Calculated properties

Ag2Y3La in P4/mmm, #123 (uniaxially strained by +2.4% along [110]) was studied in SevenNet-l3i5 (machine-learned potential), where its average volume per atom equals 28.3 Å3/atom.
Within r2SCAN meta-GGA, HgCu2SiS2TeSe in P1, #1 (-4.5% (001) biaxial strain) is found to have an average volume per atom of 21.3 Å3/atom.
Within r2SCAN+D3(BJ), GaAlS2Se in Cmc21, #36 is found to have an average volume per atom of 20.5 Å3/atom.
ZnMg4SeTe4 in R3m, #160 was studied in SevenNet-l3i5 (machine-learned potential), where its average volume per atom equals 31.9 Å3/atom.
Within DFT (PBEsol), InPt2 in Fm-3m, #225 (15 GPa) is found to have an average volume per atom of 17.6 Å3/atom.
AlCrTi4N2 in P-6m2, #187 was studied in DFT (PBEsol), where its average volume per atom equals 12.5 Å3/atom.
Within r2SCAN meta-GGA, AgLa2LiO2Se2 in P-4m2, #115 is found to have an average volume per atom of 19.5 Å3/atom.
Within PET-MAD-S 1.6 (machine-learned potential), CuPt5P in P4/mmm, #123 (uniaxially strained by +1.2% along [100]) is found to have an average volume per atom of 14.8 Å3/atom.
ordered GaSe0.5S0.5 in P21/m, #11 was studied in MACE-MPA-0+D3(BJ) (machine-learned potential), where its average volume per atom equals 23.7 Å3/atom.
Hf4MgGaN2 in P-6m2 was studied in r2SCAN meta-GGA, where its average volume per atom equals 16.2 Å3/atom.
Within DFT-LDA, 2H-NbSe2 in P63/mmc (remark: doubtful: a label or description may not fit the structure that was computed) is found to have an average volume per atom of 20.7 Å3/atom. When NbSe2 (P63/mmc) is measured, the volume is 21.44 Å³/atom (diffraction).
Within DFT (PBEsol), InPt3Mg4 in P4/mmm, #123 is found to have an average volume per atom of 16.7 Å3/atom.
Within HSE06 hybrid DFT, CuPtCo5 in I4mm, #107 (remark: doubtful: the cell isn't fully relaxed) is found to have an average volume per atom of 12.4 Å3/atom.
Within DFT (PBEsol), OsLaRa2O6 in Fm-3m, #225 (+3% (001) biaxial strain) is found to have an average volume per atom of 16.7 Å3/atom.
NbTaCaBaO6 in F-43m, #216 (uniaxially strained by +3% along [001]) was studied in SOGGA, where its average volume per atom equals 13.3 Å3/atom.
Within r2SCAN meta-GGA, V2Sn in I4/mmm (+4.5% biaxial strain in the (001) plane) is found to have an average volume per atom of 16.4 Å3/atom.
Within DFT (PBEsol), LaCoGe in P4/nmm is found to have an average volume per atom of 19.8 Å3/atom. In experiments on LaCoGe (P4/nmm), the volume is 20.60 Å³/atom (diffraction).
Within MACE-MPA-0 (machine-learned potential), ordered Si0.5Ge0.5S2 in P2221, #17 is found to have an average volume per atom of 24.3 Å3/atom.
Within optB88-vdW, CSe2 in Cmce, #64 is found to have an average volume per atom of 28.7 Å3/atom.
Within r2SCAN meta-GGA, CdBi2O4 in C2/m is found to have an average volume per atom of 15.9 Å3/atom. Experimentally, CdBi2O4 (I41/amd) has a volume of 17.49 Å³/atom (293 K, diffraction).
Within DFT-LDA, TiZr2HfO8 in C222, #21 is found to have an average volume per atom of 13.1 Å3/atom.
Within r2SCAN meta-GGA, CdCu2SiS4 in Pmn21, #31 (+1.5% (010) biaxial strain) is found to have an average volume per atom of 19.4 Å3/atom. As measured, unstrained CdCu2SiS4 (Pmn21) has a volume of 19.24 Å³/atom (diffraction).
Pb2CdSnTe4 in P4mm (P4mm order with 29% unlike pairs) was studied in r2SCAN meta-GGA, where its average volume per atom equals 32.7 Å3/atom.
Within PET-MAD-S 1.6 (machine-learned potential), SnInCu2Ag2Sc2 in P-4m2, #115 is found to have an average volume per atom of 17.7 Å3/atom.
GaIn3As2Sb2 in Pmm2, #25 was studied in DFT (PBEsol), where its average volume per atom equals 29.9 Å3/atom.
Within EAM (force field), AuNi2Ti2 in P4/mbm, #127 is found to have an average volume per atom of 15.3 Å3/atom.
Within r2SCAN+SOC, LuNb2Al4 in I4/mmm (+3% biaxial strain in the (001) plane) is found to have an average volume per atom of 18.8 Å3/atom.
TiCoPtZn in F-43m was studied in HSEsol (remark: not the ground state), where its average volume per atom equals 13.6 Å3/atom.
B2 ZnEr in Pm-3m, #221 was studied in r2SCAN meta-GGA, where its average volume per atom equals 21.8 Å3/atom.
In8La2SrBa5 in I4/mmm, #139 (+1% (100) biaxial strain) was studied in DFT (PBEsol), where its average volume per atom equals 34.7 Å3/atom.
LiRbH2Br2Cl2 in C2, #5 (ordered C2 structure with 67% unlike-atom pairs) was studied in HSE06 hybrid DFT, where its average volume per atom equals 27.0 Å3/atom.
Ir5Ca in P6/mmm, #191 was studied in BEEF-vdW, where its average volume per atom equals 17.9 Å3/atom.